monoclinic Tl3Ce2YSe6 (C2/m) was studied in DFT-HSE06, where its calculated least direct gap equals 2.35 eV.

Within DFT-HSE06, Sr2ZnMoO6 (Fm-3m) is found to have a calculated least direct gap of 3.68 eV and a calculated band gap with spin-orbit coupling of 3.51 eV. As measured, Sr2ZnMoO6 (I4/m) has a band gap of 2.7 eV (powder, diffuse reflectance).

monoclinic Rb3InOS2 (C2/m) was studied in DFT-HSE06, where its calculated least direct gap equals 3.19 eV and its calculated band gap with spin-orbit coupling equals 3.12 eV.

Within DFT-HSE06, triclinic C12H20OS4 (P-1) is found to have a calculated least direct gap of 3.93 eV and a calculated band gap with spin-orbit coupling of 3.91 eV.

Within DFT-HSE06, VAsO4 (P21/c) is found to have a calculated least direct gap of 3.03 eV.

Within DFT-HSE06, orthorhombic La3InSe6 (Cmc2_1) is found to have a calculated least direct gap of 2.65 eV and a calculated band gap with spin-orbit coupling of 2.48 eV.

trigonal GdDyCCl2 (P3m1) was studied in DFT-HSE06 (remark: 4f levels left out), where its calculated least direct gap equals 1.31 eV.

Within DFT-r2SCAN, Ag4SiSe4 (Cm) is found to have a calculated least direct gap of 0.98 eV.

Ta2O3(SeO3)2 (P21/c) was studied in DFT-r2SCAN, where its calculated least direct gap equals 3.70 eV and its calculated band gap with spin-orbit coupling equals 3.58 eV.

trigonal La2H2ICl3 (P3m1) was studied in r2SCAN+rVV10, where its calculated least direct gap equals 3.73 eV and its calculated band gap with spin-orbit coupling equals 3.28 eV.

tetragonal FeMoO4F (P4/nmm) was studied in DFT-HSE06, where its calculated least direct gap equals 3.30 eV.

orthorhombic FrSrAt3 (Cmcm) was studied in r2SCAN+rVV10, where its calculated least direct gap equals 3.32 eV, its calculated band gap with spin-orbit coupling equals 2.48 eV and its calculated least direct gap with spin-orbit coupling equals 2.48 eV.

AgRhSnS3 (Cmcm) was studied in DFT-HSE06, where its calculated least direct gap equals 0.65 eV, its calculated band gap with spin-orbit coupling equals 0.22 eV and its calculated least direct gap with spin-orbit coupling equals 0.66 eV.

Within DFT-HSE06, cubic NaSrCmWO6 (F-43m) is found to have a calculated least direct gap of 4.22 eV and a calculated band gap with spin-orbit coupling of 3.94 eV.

Tl2CdCoF6 (R-3m) was studied in DFT-HSE06, where its calculated least direct gap equals 3.97 eV and its calculated band gap with spin-orbit coupling equals 3.82 eV.

Within DFT-HSE06, CsKTlCl3 (P21/m) is found to have a calculated least direct gap of 4.30 eV, a calculated band gap with spin-orbit coupling of 4.11 eV and a calculated least direct gap with spin-orbit coupling of 4.14 eV.

Within DFT-r2SCAN, triclinic RbHg(HF2)F4 (P-1) is found to have a calculated least direct gap of 1.37 eV and a calculated band gap with spin-orbit coupling of 1.40 eV.

Ag(NO3)2 (P21/c) was studied in DFT-HSE06, where its calculated least direct gap equals 2.15 eV.

Within r2SCAN+rVV10, triclinic C15H11CrNO3 (P-1) is found to have a calculated least direct gap of 3.07 eV.

Within DFT-HSE06, PbTiSiO5 (C2/c) is found to have a calculated least direct gap of 3.25 eV, a calculated band gap with spin-orbit coupling of 3.17 eV and a calculated least direct gap with spin-orbit coupling of 3.22 eV.

Within DFT-HSE06, monoclinic Li3YSc2Se6 (C2/m) is found to have a calculated least direct gap of 2.76 eV, a calculated band gap with spin-orbit coupling of 2.02 eV and a calculated least direct gap with spin-orbit coupling of 2.73 eV.

Within DFT-HSE06, trigonal LiTl2RhCl6 (P-3m1) is found to have a calculated least direct gap of 3.15 eV, a calculated band gap with spin-orbit coupling of 2.98 eV and a calculated least direct gap with spin-orbit coupling of 3.13 eV.

CeYAl2O6 (Imm2) was studied in DFT-HSE06, where its calculated least direct gap equals 3.50 eV.

Within DFT-HSE06, orthorhombic C5H4ClNO (Fdd2) is found to have a calculated least direct gap of 4.31 eV and a calculated band gap with spin-orbit coupling of 4.24 eV.